First-principles data

PdNb2S6 in C2/m, at 2 GPa by r2SCAN+D3(BJ) -> longest S–neighbour distance in the first coordination sphere 2.596 Å, volume change -4.296 %
ordered Sc0.125Al0.75Ga0.125N in P3m1, +3.6% uniaxial strain along [0001] by GGA-PBEsol -> photon energy at which the absorption coefficient reaches 10 μm⁻¹ 3.687 eV, reflectivity at 589 nm 17.35 %, n(589 nm) 2.428, extinction coefficient at 589 nm 0.000, n(193 nm) 2.737, extinction coefficient at 193 nm 1.352
Sc3Nb3Rh4In6 in Amm2 by DFT-LDA (remark: doubtful: it includes the strain energy of another functional's geometry) -> formation energy -0.46 eV atom⁻¹
V5Se2 in I4/mmm by RPA@r2SCAN -> formation energy -0.44 eV atom⁻¹
La2YMn4Sn4 in Immm, at 4 GPa by SevenNet-0 (machine-learned potential) (remark: not the ground state) -> atomic volume 21.9 A^3/atom
Cu2Ge3Se5 in R-3m by HSE -> theoretical band gap 0.00 eV
Ca4Bi2O in I4/mmm, +4.5% biaxial strain in the (100) plane, other dimensions held by SOGGA11-X -> theoretical band gap 2.63 eV
CaZrSiGeO7 in P1, -2.4% biaxial strain in the (001) plane, other dimensions held by GGA-PBEsol -> mean biaxial stress (tension positive) -7.325 GPa
IrSn2 in Fm-3m, +1.6% biaxial strain in the (001) plane, other dimensions held by HSE -> theoretical band gap 0.00 eV; vs lab value: unstrained IrSn2 (Fm-3m): band gap = 0 eV (a metal, no gap)
aluminum nitride in Fm-3m, +1.5% uniaxial strain along [001], other dimensions held by GGA-PBEsol -> theoretical band gap 4.33 eV; vs lab value: unstrained AlN (2H, P63mc): band gap = 6.2 eV (direct)
MgS in Cmcm by DFT-LDA -> theoretical Eg (direct) 2.938 eV
NiAgCu12Ge2 in Imm2, -2.4% biaxial strain in the (001) plane by r²SCAN -> near-Fermi-level density of states (DOS, window half-width ≈ 0.4 eV) 0.320 states/eV per atom, E_strain 10.95 meV per atom, mean biaxial stress (tension positive) -5.850 GPa
LaAg2AlPb in I41/amd by PET-MAD-S 1.6 (machine-learned potential) -> atomic volume 23.3 A^3/atom
Ag2Se in Pn-3m by PET-OMAD-S (machine-learned potential) -> atomic volume 29.2 A^3/atom; vs lab value: Ag2Se (P212121): volume = 19.80 Å³/atom (diffraction)
ordered MoS0.5SeTe0.5 in P3m1 by HSE03 -> theoretical Eg (direct) 0.878 eV
Nb2TaIrO8 in Imm2 by r²SCAN -> formation energy -2.43 eV atom⁻¹
Zn7Cu in Fmmm, -3% biaxial strain in the (010) plane by r²SCAN -> cell length a 5.054 Å, lattice parameter b 7.814 Å, c-axis lattice parameter 10.80 Å, D_calc 8.113 g/cc, mean NN distance 2.528 Å, min. Zn–1NN distance 2.527 Å
CoNi7 in Fm-3m by r²SCAN -> near-Fermi-level density of states (DOS, window half-width ≈ 0.2 eV) 1.023 states/eV per atom, spin polarization near the Fermi level -76.34 %, maximum local spin moment 1.962 μ_B
W2TiS6 in P-6m2 by rVV10 (remark: without LO-TO splitting) -> highest optical phonon frequency at Γ 404 1/cm
MnMo7 in P4/mmm, -0.8% biaxial strain in the (100) plane by DFT-LDA -> magnetization M 0.04 μ_B/atom
RuCo3GeSi3 in R3, -3% biaxial strain in the (0001) plane, other dimensions held by r²SCAN -> theoretical band gap 0.00 eV
FePt6Pd in I4/mmm by MACE-MPA-0 (machine-learned potential) -> B0 236 GPa
KAlSe2 in I-42d by GGA-PBEsol -> atomic volume 28.1 A^3/atom
rorisite (CaFCl), +2.4% biaxial strain in the (001) plane, other dimensions held by HSE -> theoretical band gap 7.35 eV